DFT results

MgScGaS4 (Imma, No. 74), lattice parameters set to MgScInS4 values
functional: DD-RSH-CAM
calculated band gap: 1.7 eV

ordered NbW0.25Mo0.75 (P4/mmm, No. 123)
functional: DFT-PBEsol
remark: without LO-TO splitting
top zone-centre optical mode: 264 cm^-1

ScNbO4 (C2/m), +1.6% biaxial strain in the (001) plane
functional: MACE-MPA-0 (machine-learned potential)
strain energy per atom: 6.618 meV/atom
mean in-plane stress σ∥ (positive = tensile): 4.538 GPa

VGa (Cmcm, No. 63)
functional: DFT (r2SCAN)
formation energy: -0.2 eV per atom

MgSnF6 (Fm-3m, No. 225)
functional: DFT (r2SCAN)
softest optical mode frequency at q = 0 (negative if unstable): -49.94 cm^-1
direction-averaged optical dielectric constant: 1.881
directionally averaged long-wavelength refractive index: 1.371
ne − no: 0.000

Hf2PdAg (P4/mmm, No. 123)
functional: PBEsol+DMFT
highest long-lived on-site d-electron moment in the paramagnetic (PM) phase: 0.032 μB
maximum instantaneous local moment of a d shell: 0.837 μB
quasi-particle mass in units of the bare band mass: 1.005

ordered Sc0.5Al0.5N (R-3m, No. 166)
functional: PET-OMAD-S (machine-learned potential)
average volume per atom: 10 Å³ per atom

CaZnSn (C2/m)
functional: DFT-PBEsol
average volume per atom: 23 Å³ per atom
experiment: CaZnSn (P63mc): volume = 23.86 Å³/atom (diffraction)